Formula	Space group	System	Method	Remark	Result	observed
rhombohedral ordered Cd0.8Zn0.2S0.8Se0.2	R3m	+3.6% (0001) biaxial strain, out-of-plane dimension fixed	PET-OMat-S (machine-learned potential)	-	energy relative to the unstrained cell 23.57 meV/atom; mean in-plane stress, positive in tension 3.780 GPa	-
NaYS2	P-3m1	-	HSE06	-	calculated band gap 3.28 eV	NaYS2 (R-3m): band gap 4.01 eV (doped, band edge in photoluminescence excitation)
PbAgO2	P4/mmm	-	PBEsol	without LO-TO splitting	highest zone-center phonon 533 cm⁻¹	-
Sn2GeSi9	P3m1	-	r²SCAN	without LO-TO splitting	highest zone-center phonon 480 cm⁻¹	-
trigonal ordered Ba0.5Sr0.5PdGa	P-3m1	-	HSE06	-	lowest optical phonon at the zone centre (negative if imaginary) 54.77 cm⁻¹	-
tetragonal GaAl2N3	I-4m2	[001] axis strained uniaxially by -4.5%	PBEsol	without LO-TO splitting	highest zone-center phonon 754 cm⁻¹	-
rhombohedral Si3C	R-3m	-	r²SCAN	-	density of states within about 0.2 eV of the Fermi level 0.131 states/eV per atom	-
rhombohedral ordered In0.25Ga0.75P0.75Sb0.25	R3m	(0001)-plane biaxial strain: +0.5%	r2SCANh	-	calculated band gap 0.47 eV	-
Zr3N2	R-3m	+2.4% uniaxial strain along [1-100]	OFR2	-	density of states within about 0.2 eV of the Fermi level 0.476 states/eV per atom	-
V2H	C2/m	-	PET-OMAD-S (machine-learned potential)	-	volume 9.3 Å³ per atom	-
Ti3Ge	Pm-3n	-	mBEEF	-	volume 15.7 Å³ per atom	-
CsRbNa2Se2	P4mm	-	r²SCAN	-	volume 32.5 Å³ per atom	-